First-principles data

formula & space group & system & method & remark & result & experimental value \\
\hline
rocksalt CdSe & - & at 2 gigapascals & DFT-LDA & - & volume 21.0 Å³ per atom & CdSe (P63mc) at ambient pressure: volume = 28.05 Å³/atom (diffraction) \\
Br$_{3}$CdCl$_{3}$PRb & P1 & - & rev-vdW-DF2 & doubtful: it includes the strain energy of another functional's geometry & formation energy -1.08 eV per atom & - \\
Ge$_{3}$Ti$_{2}$Zn & Amm2 & - & GGA-PBEsol & - & density of states within about 0.2 eV of the Fermi level 0.504 states/eV per atom; shear modulus (Hill average) 79.40 GPa; Young's modulus (Hill average) 195.8 GPa; Poisson's ratio (Hill average) 0.233; longitudinal speed of sound in a polycrystal 5.773 km/s; transverse speed of sound in a polycrystal 3.407 km/s & - \\
ILi$_{4}$N & R$\bar{3}$m & - & PET-MAD-S 1.6 (machine-learned potential) & - & lowest optical phonon at the zone centre (negative if imaginary) 108.1 cm⁻¹ & - \\
AsInO$_{8}$SbY & I$\bar{4}$m2 & - & r2SCAN meta-GGA & - & density 5.503 g/cm³; mean distance to the nearest neighbour 1.854 Å; lattice constant a 6.985 Å; lattice constant c 6.536 Å; mean distance from the In site to its 4 nearest neighbours 2.157 Å & - \\
As$_{4}$MgSi$_{2}$Zn & Pc & - & GGA-PBEsol & - & bulk modulus 68 GPa & - \\
ordered Sc$_{0.2}$In$_{0.8}$N & I$\bar{4}$m2 & - & PET-MAD-S 1.6 (machine-learned potential) & - & formation energy -0.46 eV per atom & - \\
Hf$_{2}$RhTi & P4/mmm & - & r2SCAN meta-GGA & - & formation energy -0.45 eV per atom & - \\